DFT results

formula & symmetry & system & method & computed band gap [eV] & measured \\
\hline
InGa2AlP4 & C2/m, #12 & - & DFT-HSE06 & 0.00 & - \\
MgCd2Hg2Se5 & I-4m2, #119 & -1.2% axial strain in the [110] direction & DFT-HSE06 & 0.91 & - \\
orthorhombic tin monosulfide & Pnma, #62 & - & WC & 0.90 & band gap = 1.15 eV (orthorhombic layered, 80 K, optical absorption) \\
TaV3P2 & I4mm, #107 & - & DFT-HSE06 & 0.00 & - \\
ZrS2 & P63mc & - & rVV10 & 0.92 & ZrS2 (P-3m1): band gap = 1.78 eV (single crystal, optical absorption) \\
TaNb4 & I4/m & - & DFT-HSE06 & 0.00 & - \\
WNbSi2 & P4mm & - & MS-B86bl & 0.00 & - \\
Ti3RhNi2 & P4/mmm, #123 & - & WC & 0.00 & - \\
Ca3Mg & Pm-3m, #221 & - & r2SCAN-L & 0.00 & - \\
SnBr2I2 & C2/c, #15 & - & revPBE0 & 3.84 & - \\
BaZnAsF & P4/nmm, #129 & fixed SrZnAsF cell & DD-RSH-CAM & 1.42 & - \\
SrGaAlSe4 & P4/nbm, #125 & - & DFT-PBEsol & 1.67 & - \\
NaBaCaAgBr6 & R3, #146 & - & DSH & 6.23 & - \\
HfSi2O6 & Cm, #8 & fixed HfTi2O6 cell & TPSSh & 3.40 & - \\
PtTeI2 & P21/m & - & DFT-HSE06 & 1.09 & - \\
Sr3Ti2SnO9 & P-3m1, #164 & -1.2% axial strain in the [11-20] direction & DFT-r2SCAN & 2.99 & - \\